compound & space group & system & functional & remark & result & expt. \\
\hline
L21 Ni$_{2}$MnSn & - & - & GGA-PBE & - & net moment 1.0 μB per atom & saturation moment per atom = 1.05 μB (L2_1 Heusler) \\
MoVSn$_{2}$Se$_{8}$ & P2/m & at p = 4 GPa & rev-vdW-DF2 & - & lattice constant a 6.749 Å; lattice constant b 3.493 Å; lattice constant c 10.97 Å; density 6.534 g/cm³; mean distance to the nearest neighbour 2.537 Å; shortest distance from V to its first shell of neighbours 2.455 Å & - \\
AsI$_{3}$ (arsenic triiodide) & R-3 & - & r2SCAN+D3(BJ) & doubtful & mean distance to the nearest neighbour 2.669 Å; shortest distance from As to its first shell of neighbours 2.669 Å; longest distance from As to its first shell of neighbours 3.211 Å & - \\
Ga$_{2}$CS & R3m & - & LDA & - & lattice constant c 18.15 Å; density 4.823 g/cm³ & - \\
3R-molybdenum disulfide & - & under uniaxial strain of +1.2% in the [11-20] direction & PBE+D3(BJ) & - & lattice constant a 3.155 Å; lattice constant c 17.92 Å; density 5.127 g/cm³; mean distance to the nearest neighbour 2.395 Å; shortest distance from S to its first shell of neighbours 2.395 Å; longest distance from S to its first shell of neighbours 2.406 Å & unstrained MoS2 (3R, R3m): a = 3.16, c = 18.33 Å, density = 5.0098 g/cm³ (single crystal) \\
Ta$_{2}$NbVO$_{10}$ & Pm & under biaxial strain of -2.4% in the (001) plane, other dimensions fixed & r²SCAN & - & hole mass (harmonic mean over directions) 2.342 m_e; energy relative to the unstrained cell 21.68 meV/atom; mean in-plane stress, positive in tension -11.25 GPa & - \\
tetragonal silver(II) oxide & - & +1.5% equibiaxial strain in (100) & PET-OMAD-S+D3(BJ) (machine-learned potential) & - & volume 13 Å³ per atom & unstrained AgO (I41/a): volume = 13.31 Å³/atom (diffraction) \\
GaAlB$_{2}$N$_{4}$ & Cm & -1% equibiaxial strain in (100) & LDA & - & calculated band gap 4.1 eV & - \\
WTe$_{2}$ (tungsten ditelluride) & - & 2D sheet & LDA & - & calculated band gap 1.2 eV & - \\
SrAl$_{2}$TiO$_{6}$ & P4/mmm & - & MACE-MPA-0 (machine-learned potential) & without LO-TO splitting & top optical phonon 875 cm⁻¹ & - \\
Mo2CuCo & P3m1 & - & MACE-MPA-0 (machine-learned potential) & - & elastic constant C11 18.10 GPa; elastic constant C12 379.1 GPa; elastic constant C13 113.0 GPa; elastic constant C33 273.2 GPa; elastic constant C44 -683.8 GPa & - \\
BaCaNI & Pmm2 & - & GGA-PBEsol & - & volume 32 Å³ per atom & - \\
Hf$_{2}$ZrTiN$_{4}$ & Cm & -1.5% equibiaxial strain in (010) & PET-OMAD-S (machine-learned potential) & - & energy relative to the unstrained cell 7.254 meV/atom; mean in-plane stress, positive in tension -7.277 GPa & - \\
ordered Sn$_{0.25}$Si$_{0.75}$ & P-4m2 & - & vdW-DF-cx & - & shear modulus (Hill average) 44.22 GPa; Young's modulus (Hill average) 109.8 GPa; elastic constant C11 139.9 GPa; elastic constant C12 25.12 GPa; elastic constant C13 47.97 GPa & - \\
SrCd2As2 & P-3m1 & +2.4% biaxial strain in the (0001) plane, other dimensions held & PBE+D3 & doubtful: the gap is so narrow that the bands may be crossed or inverted & calculated smallest direct gap 0.140 eV & - \\
ordered W$_{0.75}$Mo$_{0.25}$O$_{3}$ & P4 & -1% equibiaxial strain in (001) & GGA-PBEsol & - & lattice constant a 5.187 Å; lattice constant c 7.907 Å; density 6.551 g/cm³; mean distance to the nearest neighbour 1.824 Å; shortest distance from W to its first shell of neighbours 1.751 Å; longest distance from W to its first shell of neighbours 1.900 Å & - \\
Re1 S4 Se4 W3 & P3m1 & - & LDA & - & density of states within about 0.4 eV of the Fermi level 0.236 states/eV per atom & - \\
NiSi$_{2}$ (nickel disilicide) & I4/mcm & - & GGA-PBEsol & - & lattice constant a 5.508 Å; lattice constant c 4.844 Å; density 5.192 g/cm³; mean distance to the nearest neighbour 2.409 Å; shortest distance from Ni to its first shell of neighbours 2.409 Å; longest distance from Ni to its first shell of neighbours 2.422 Å & NiSi2 (Fm-3m): density = 4.8 g/cm³ (300 K) \\
ordered Sn$_{1.5}$Ge$_{0.5}$C & P3m1 & - & GGA-PBE & - & density of states within about 0.2 eV of the Fermi level 0.234 states/eV per atom & - \\
SrPbHfTiO$_{6}$ & Pmm2 & under uniaxial strain of -2.4% in the [100] direction & B3LYP & - & calculated smallest direct gap 4.717 eV & - \\
WMoS2Se2 & - & sheet, +1.6% biaxial strain in its plane & GFN1-xTB (tight binding) & - & calculated smallest direct gap 1.514 eV & - \\
C54-titanium disilicide & - & -0.8% equibiaxial strain in (010) & GGA-PBE & - & density of states at the Fermi level 0.379 states/eV per atom; energy relative to the unstrained cell 2.666 meV/atom; mean in-plane stress, positive in tension -3.638 GPa & - \\
YAlO$_{3}$ (yttrium orthoaluminate) & R-3c & +2% equibiaxial strain in (0001) & LDA & - & volume 10 Å³ per atom & unstrained YAlO3 (P63/mmc): volume = 12.34 Å³/atom (diffraction) \\
PtNi$_{3}$ & Pmmm & - & LDA & - & volume 11 Å³ per atom & - \\